1. FePtPdNi (space group Pmmm): DFT (PBE) volume 13.7 Å³/atom
2. Fe2Pt3Pd3 (space group P4mm), +2.4% biaxial strain in the (001) plane, other dimensions held: PET-OMat-S (machine-learned potential) energy relative to the unstrained cell 20.56 meV/atom, mean in-plane stress, positive in tension 8.858 GPa
3. LuVIn (space group Fmm2): DFT (PBEsol) volume 20.6 Å³/atom
4. Cd2Zn2S3Se (space group P3m1), -3% biaxial strain in the (0001) plane: DFT (PBEsol) energy relative to the unstrained cell 15.56 meV/atom, mean in-plane stress, positive in tension -3.561 GPa
5. AlGaSb2 (space group P3m1): HSE06@PBE calculated smallest direct gap 0.730 eV
6. CuAl3 (space group R-3m), +0.5% biaxial strain in the (11-20) plane: EAM (force field) volume 14.5 Å³/atom
7. Rh3PtNi2Al6 (space group P4mm), -2.25% biaxial strain in the (001) plane: AM05 density of states within about 0.4 eV of the Fermi level 0.359 states/eV per atom, energy relative to the unstrained cell 5.089 meV/atom, mean in-plane stress, positive in tension -3.022 GPa
8. Ru2IrAg (space group Pmm2), +1% biaxial strain in the (001) plane: PET-OMAD-S (machine-learned potential) energy relative to the unstrained cell 3.671 meV/atom, mean in-plane stress, positive in tension 4.038 GPa
9. Fe7Co4Ni3 (space group Pm): RPBE net magnetic moment 1.86 μB/atom
10. Sr3ZrTi2O9 (space group P-3m1), -0.75% biaxial strain in the (11-20) plane: rigid-ion Morse (force field) energy relative to the unstrained cell 1.495 meV/atom, mean in-plane stress, positive in tension -2.525 GPa
11. TiPdGe (space group P-62m), -2% uniaxial strain along [11-20]: DFT (PBEsol) lattice constant c 3.728 Å, density 8.286 g/cm³, mean distance to the nearest neighbour 2.529 Å, shortest distance from Pd to its first shell of neighbours 2.442 Å, longest distance from Pd to its first shell of neighbours 2.510 Å, mean transverse strain 0.727 %; vs measured: unstrained TiPdGe (P-62m): a = 6.603, c = 3.7 Å (X-ray diffraction)
12. YGa5N6 (space group P-3m1): DFT (PBEsol) volume 10.2 Å³/atom
13. mercuric bromide (HgBr2) (space group P4_2/nmc), -1% biaxial strain in the (001) plane: r2SCAN+D3(BJ) (remark: without LO-TO splitting) highest zone-center phonon frequency 168 cm-1
14. YAl3O6 (space group R3): MACE-MPA-0 (machine-learned potential) (remark: without LO-TO splitting) highest zone-center phonon frequency 735 cm-1
15. PbGeTi2O6 (space group P4/mmm): MACE-MPA-0 (machine-learned potential) (remark: without LO-TO splitting) highest zone-center phonon frequency 693 cm-1
16. CoPt (space group Imm2): MACE-MPA-0 (machine-learned potential) volume 13.6 Å³/atom; vs measured: CoPt (P4/mmm): volume 13.34 Å³/atom (diffraction)
17. rock-salt rubidium bromide (space group Fm-3m): PET-OMat-S+D3(BJ) (machine-learned potential) volume 40.9 Å³/atom; vs measured: volume 40.65 Å³/atom (diffraction)
18. HfSiC2 (space group P3m1): DFT (PBEsol) bulk modulus 175 GPa
19. LaRu2As2 (space group I4/mmm): DFT (PBE) (remark: without LO-TO splitting) highest zone-center phonon frequency 267 cm-1
20. Ga2AlPAs2 (space group I-4m2), -3.6% biaxial strain in the (100) plane, other dimensions held: DFT (PBEsol) mean electron effective mass 0.33 m_e
21. Ca2HfRuO6 (space group C2/m): MACE-MPA-0 (machine-learned potential) formation energy -2.73 eV/atom
22. Ga3PAsSb (space group Imm2): r2SCAN+D3(BJ) volume 23.4 Å³/atom
23. Hf2ZrS6, isolated sheet: rev-vdW-DF2 electron affinity 5.39 eV
24. aluminum chloride (AlCl3) (space group C2/m), +2.4% biaxial strain in the (001) plane, other dimensions held: PBE+D3 mean electron effective mass 0.57 m_e